Within DFT (r2SCAN), LaYRu4Si4 (space group P4/nmm) is found to have a magnetic moment of 0.00 μB per atom.
NaSr6O6(O2) (space group No. 14) was studied in DFT (r2SCAN), where its density equals 4.59 g/cm³, its energy above competing phases equals 29 meV/atom and its cohesive energy equals 4.84 eV/atom.
Within r2SCAN, of the electrons alone, at long wavelengths, ZrTeO4 (space group No. 14) is found to have a birefringence of 0.149 and a refractive index of 2.210.
Ag2MoO4 (space group No. 70) was studied in hybrid DFT (HSE06), where its theoretical least direct gap equals 2.85 eV and its theoretical band gap with spin-orbit coupling equals 2.82 eV. Measurements on Ag2MoO4 (Fd-3m) find an optical gap of 3.38 eV (the highest of five samples, the lowest being 3.30 eV, at an unstated temperature, by diffuse reflectance, on a powder).